Calculated properties

According to hybrid DFT (HSE06), MoCr₄Mg (No. 216) has an atomic volume of 12.8 Å3/atom. At the hybrid DFT (HSE06) level, Zr2InN (P63/mmc) (-1% uniaxial strain along [0001]) shows an atomic volume of 17.2 Å3/atom. Experiment gives Ni3Te2 (P21/m) a volume of 17.41 Å³/atom (diffraction). According to DFT (r2SCAN), Ni₃Te₂ (No. 63) has an atomic volume of 16.3 Å3/atom. According to r²SCAN+rVV10, Sn₂NiF₆ (No. 147) (spin-unpolarized) has an atomic volume of 13.9 Å3/atom. According to DFT-PBEsol, Sr₂CuMn₃P₄ (No. 115) has an atomic volume of 16.3 Å3/atom. At the DFT-PBEsol level, RbSc₅Te₄Se₄ (No. 8) shows an atomic volume of 27.8 Å3/atom. According to PET-OMAD-S (machine-learned potential), Y₃In₃ZrTe₈ (No. 166) has an atomic volume of 32.7 Å3/atom. At the MACE-MPA-0 (machine-learned potential) level, Ag9Zn2 (C2/m) shows an atomic volume of 17.4 Å3/atom. According to DFT (r2SCAN), V4Mo3Os2 (P-3m1) (at 8 GPa) has an atomic volume of 13.7 Å3/atom. At the WC level, Sr₂AuCd₃ (No. 44) shows an atomic volume of 26.9 Å3/atom. At the DFT (r2SCAN) level, HfTi2PdNi3P4 (Pm) (at 8 GPa) shows an atomic volume of 13.6 Å3/atom. According to DFT-PBEsol, Ti2TaNi (P4/mmm) has an atomic volume of 15.1 Å3/atom. According to DFT-PBEsol, YPt₂Sn₂ (No. 139) has an atomic volume of 21.9 Å3/atom. Measurements on CO2 (Pa-3) find a volume of 14.82 Å³/atom (150 K, diffraction). According to DFT (LDA), CO₂ (carbon dioxide) (No. 136) (initial structure: P41212) has an atomic volume of 12.3 Å3/atom. When MnB4 (C2/m) is measured, the volume is 7.33 Å³/atom (diffraction). According to hybrid DFT (HSE06), MnB4 (Immm) has an atomic volume of 7.2 Å3/atom. At the PET-OMat-S (machine-learned potential) level, CuRhAl₄ (No. 65) shows an atomic volume of 14.4 Å3/atom.